With HSE, we obtain for MoCs₂OF₅ (I4mm) ((001) plane strained biaxially by -2.4%) a total magnetic moment per atom of 0.11 μB/atom. With revTPSS, we obtain for VSrF₆ (R-3m) ((11-20) plane strained biaxially by -1%) a highest spin magnetic moment among all atomic sites of 0.920 μB. With GGA-PBEsol, we obtain for SnThCs₂S₄ (P2/m) an elastic Debye temperature θ_D of 217.0 K. Calculations on CdNaRbF₆ (P312) ([11-20], [0001] shear strain component = +4.5%) with SCAN+rVV10 yield a density of electronic states g(E) within roughly 0.2 eV on either side of the Fermi level of 1.207 states/eV per atom, an elastic strain energy of 1.490 meV atom⁻¹ and a shear stress τ of 0.558 GPa. Experimentally, PbSr2O4 (Pbam) has an optical gap of 1.75 eV (roughly, at room temperature, by diffuse reflectance, on a powder). With SCAN, we obtain for PbSr₂O₄ (P2₁/m) (4 GPa) a calculated VBM–CBM gap of 2.01 eV. Calculations on SnCuAsTe (R3m) with HSE12s yield a density of electronic states g(E) within roughly 0.2 eV on either side of the Fermi level of 0.086 states/eV per atom. With PBEsol+SOC, we obtain for NbMoCu6 (P4/mmm) (on the lattice of NbMoAl6) a total magnetic moment per atom of 0.24 μB/atom. With rVV10, we obtain for Mg2Cu2AsP (Imma) a density of electronic states g(E) within roughly 0.4 eV on either side of the Fermi level of 0.073 states/eV per atom.